Calculated properties

## tetragonal V₄GaSi (space group #123)
SevenNet-l3i5 (machine-learned potential) results
remark: without LO-TO splitting
top zone-centre optical mode: 310 cm⁻¹

## AlLuO3 (space group P-6m2)
r²SCAN+D3(BJ) results
calculated direct band gap: 3.196 eV

## W2B (space group I4/mcm), +4.5% uniaxial strain along [100]
HSE06 hybrid DFT results
atomic volume: 12 Å3/atom
expt.: unstrained W2B (I4/mcm): volume = 12.26 Å³/atom (diffraction)

## rhombohedral Sr₂BiI (space group #166)
HSE06 hybrid DFT results
remark: doubtful: it includes the strain energy of another functional's geometry
ΔE_f: -1.4 eV per atom

## orthorhombic SrGaAlTe₂S₂ (space group #30)
optB88-vdW results
atomic volume: 29 Å3/atom

## Cs2PuBr3Cl3 (space group P1)
HSE06 hybrid DFT results
net magnetization: 0.4 Bohr magnetons per atom

## monoclinic TaAu₅ (space group #12)
DFT (PBEsol) results
DOS near E_F (about ±0.2 eV): 0.449 states/eV per atom

## orthorhombic Zn₃CdS₄ (space group #38)
Stillinger-Weber (force field) results
remark: without LO-TO splitting
top zone-centre optical mode: 573 cm⁻¹

## tetragonal SrRhSi₆ (space group #123)
PET-MAD-S 1.6 (machine-learned potential) results
frequency of the lowest Γ-point optical mode (negative values denote imaginary frequencies): 106.7 cm⁻¹

## MgCd2ZnSTe3 (space group Amm2)
r2SCAN meta-GGA results
frequency of the lowest Γ-point optical mode (negative values denote imaginary frequencies): 31.19 cm⁻¹

## CsCdBiCl6 (space group P312)
DD-r²SCANH results
calculated E_gap: 6.7 eV

## orthorhombic LuScTe₂BrCl (space group #25)
r²SCAN+D3(BJ) results
remark: without LO-TO splitting
top zone-centre optical mode: 275 cm⁻¹

## Bi2STeBr2 (space group P3m1), on the lattice of Bi2STeCl2
PET-MAD-S 1.6+D3(BJ) (machine-learned potential) results
frequency of the lowest Γ-point optical mode (negative values denote imaginary frequencies): 26.56 cm⁻¹

## BaV2P2 (space group I4/mmm)
DFT (PBEsol) results
ΔE_f: -0.9 eV per atom

## WPtNi (space group I4mm)
WC results
DOS near E_F (about ±0.2 eV): 0.893 states/eV per atom
mean carrier speed at the Fermi energy: 3.653 10⁵ m/s

## perovskite Ti₃AlC
DFT (PBEsol) results
DOS near E_F (about ±0.2 eV): 0.586 states/eV per atom
G_Hill: 107.9 GPa
VRH Young's modulus: 265.2 GPa
elastic constant C11: 346.0 GPa
elastic constant C12: 71.12 GPa
elastic constant C44: 91.76 GPa
expt.: shear modulus = 83.4 GPa (powder), Young's modulus = 208.9 GPa (powder)

## monoclinic SnPbGe₃Si₃ (space group #6)
HSE12s+SOC results
DOS near E_F (about ±0.4 eV): 0.035 states/eV per atom
E_mix (ref. Sn₂Ge₃Si₃ and Pb₂Ge₃Si₃, both Pm): -0.893 meV per atom

## Tl2CuSbS4 (space group I-42m)
r²SCAN+SOC results
DOS near E_F (about ±0.2 eV): 0.149 states/eV per atom

## monoclinic Ca₂MgN₂ (space group #12), under biaxial strain of -1% in the (001) plane
DFT (PBEsol) results
E_strain: 1.681 meV per atom
mean biaxial stress (tension positive): -1.611 GPa

## Ti2N2O (space group I4/mmm)
PBEsol+U results
calculated E_gap: 1.1 eV

## cubic BaLu₂Se₄ (space group #227)
DFT (PBEsol) results
static k value: 14

## rhombohedral YInS₂ (space group #166)
TASK results
m_e*: 1.18 m₀

## orthorhombic TaNbB₄ (space group #47), m/n superlattice, m = 1, n = 1
MN15-L results
DOS near E_F (about ±0.4 eV): 0.316 states/eV per atom

## NaLiO2 (space group P-6m2)
HSE06 hybrid DFT results
calculated E_gap: 3.9 eV

## tetragonal Ba₃HgN₂O (space group #123)
HSE06 hybrid DFT results
remark: doubtful
hole effective mass (harmonic mean over directions): 0.658 m₀

## rhombohedral CuGePS (space group #160)
r2SCAN meta-GGA results
frequency of the lowest Γ-point optical mode (negative values denote imaginary frequencies): 76.50 cm⁻¹
direction-averaged lattice contribution to the thermal conductivity at 300 K: 18.10 W/m-K
lattice contribution to the thermal conductivity normal to the c axis at 300 K: 18.92 W/m-K
mean κ_lat of the monoisotopic crystal at T = 300 K: 18.73 W/m-K

## monoclinic PtAgCu₂ (space group #10)
DFT-LDA results
atomic volume: 13 Å3/atom

## CsK2AsO4 (space group I-42m)
DFT (PBEsol) results
atomic volume: 20 Å3/atom

## monoclinic NaGaSTe (space group #9)
MACE-MPA-0+D3(BJ) (machine-learned potential) results
remark: doubtful: it relaxed to a cell whose proportions differ from the given one's by over 8%
ΔE_f: -0.8 eV per atom

## orthorhombic ScZnGaO₄ (space group #74)
DFT (PBEsol) results
m_e*: 0.29 m₀

## trigonal NaLiMgTe₂ (space group #156)
MS1 results
calculated E_gap: 2.6 eV

## monoclinic Ni₂B (space group #12)
r²SCAN-L results
DOS near E_F (about ±0.2 eV): 0.467 states/eV per atom